First-principles data

CaZnPb (P63mc), at 0.5 GPa; DFT-HSE06 (remark: without LO-TO splitting); ω_max(Γ): 212 cm^-1
InAl2P2As (#156), biaxially strained by +4.5% in the (10-10) plane; DFT-PBEsol; energy difference ΔE with respect to the unstrained lattice: 38.80 meV atom⁻¹; ⟨σ∥⟩ (tension positive): 5.789 GPa
LaGaTe2 (#26); PET-OMat-S (machine-learned potential); incompressibility: 46 GPa
CuNbO3 (C2/m), +1.5% biaxial strain in the (100) plane; DFT-PBEsol (remark: doubtful); mean high-frequency relative permittivity: 6.329; orientationally averaged refractive index in the long-wavelength limit: 2.516
Sc3Al3P2O6 (#12); DFT-PBEsol (remark: doubtful); mean high-frequency relative permittivity: 8.140; orientationally averaged refractive index in the long-wavelength limit: 2.853
RbSr2TaO5 (Immm); SevenNet-l3i5 (machine-learned potential); lowest zone-center optical phonon frequency (negative if imaginary): 70.79 cm^-1
Hf6PtAl2 (P-62m), at 4 GPa; DFT-r2SCAN; lattice parameter a: 7.846 angstrom; unit-cell edge length c: 3.302 angstrom; density: 12.46 g/cm³; ⟨dNN⟩: 2.806 angstrom; d_min(Pt–first shell): 2.677 angstrom; d_max from Pt to its first coordination shell: 2.677 angstrom [experimental value: Hf6PtAl2 (P-62m) at ambient pressure: a = 7.905, c = 3.344 Å (polycrystal, X-ray powder diffraction)]
ordered Mg0.25Hg0.75Te (#121); DFT-PBEsol; incompressibility: 40 GPa
VCr2 (#12); DFT-PBEsol (remark: without LO-TO splitting); ω_max(Γ): 339 cm^-1
BaIn2TeSe3 (#5), biaxially strained by -1% in the (100) plane; DFT-HSE06; calculated band gap Eg: 2.5 eV
sphalerite (zinc sulphide); PBEsol+U+D3(BJ)-ATM; ε(0): 8 [experimental value: static permittivity = 8.3 (sphalerite, at 10^12 Hz)]
ordered Al0.5Ga0.5Sb0.25As0.75 (#25), biaxially strained by +1.5% in the (001) plane; DFT-HSE06; calculated Eg^dir: 1.288 eV; energy difference ΔE with respect to the unstrained lattice: 3.737 meV atom⁻¹; ⟨σ∥⟩ (tension positive): 1.608 GPa
antiperovskite Ti3InC; DFT-PBEsol; incompressibility: 159 GPa
LiZn2GaMg (#119); PET-MAD-S 1.6 (machine-learned potential); cell volume per atom: 19 Å³ per atom
ScBiSb2Se2Te4 (#6), biaxially strained by +1.5% in the (010) plane; HSE06+D3(BJ); calculated band gap Eg: 1.0 eV
beta-Ga2Se3 (Cc), +1.6% biaxial strain in the (001) plane; optB88-vdW; cell volume per atom: 26 Å³ per atom [experimental value: unstrained Ga2Se3 (Cc): volume = 24.56 Å³/atom (diffraction)]
Na2SiTeO6 (R3); ωB97X; calculated Eg^dir: 10.46 eV
beta-tin nitride (#176); PET-MAD-S 1.6 (machine-learned potential); lowest zone-center optical phonon frequency (negative if imaginary): 41.80 cm^-1
ScHfGa6 (#123); SOGGA (remark: doubtful); density of states N(E) averaged over approximately EF ± 0.2 eV: 0.243 states/eV per atom
LuSc2S3 (#164); DFT-r2SCAN (remark: doubtful); phonon-limited in-plane resistivity ρab at 300 K: 36.73 μΩ·cm; ρph(300 K) along c: 38.37 μΩ·cm; electron-phonon coupling constant λ: 0.942; electronic mean free path ℓ at 300 K: 2.685 nm
ordered SrGaAlTe0.5S3.5 (#8); DFT-PBEsol (remark: without LO-TO splitting); ω_max(Γ): 457 cm^-1
Zr4ZnGa (I422); HSEsol; cell volume per atom: 20 Å³ per atom
NiTeSe4 (#2); r2SCAN+rVV10; cell volume per atom: 23 Å³ per atom
Al3RhGa2 (Immm); PBEsol+DMFT; largest paramagnetic-state d-shell local moment at long times: 0.050 μ_B; maximum equal-time d-shell moment: 1.108 μ_B; m*/m_band: 1.016
Sr2CdH6 (#225); DFT-PBEsol (remark: without LO-TO splitting); ω_max(Γ): 1250 cm^-1
Pd3In2Ge (P6/mmm); MACE-MPA-0 (machine-learned potential); lowest zone-center optical phonon frequency (negative if imaginary): -68.79 cm^-1
Rb2TeBr4I2 (C2/m), on the lattice of K2TeBr4I2; DFT-r2SCAN (remark: without LO-TO splitting); ω_max(Γ): 187 cm^-1
CuSn4 (#68); DFT-HSE06; calculated band gap Eg: 0.0 eV
PtPdSi (#216); MS-PBEl; density of states N(E) averaged over approximately EF ± 0.2 eV: 0.452 states/eV per atom; avg. Fermi velocity vF: 6.339 10⁵ m/s
β-NaS (P63/mmc); DFT-PBEsol; cell volume per atom: 22 Å³ per atom [experimental value: NaS (R-3m): volume = 26.23 Å³/atom (diffraction)]
Au (Fm-3m), +3% uniaxial strain along [110]; MACE-MPA-0 (machine-learned potential); cell volume per atom: 18 Å³ per atom [experimental value: unstrained Au (Fm-3m): volume = 16.96 Å³/atom (diffraction)]
Ba6HfO8 (#225); DFT-r2SCAN (remark: without LO-TO splitting); ω_max(Γ): 555 cm^-1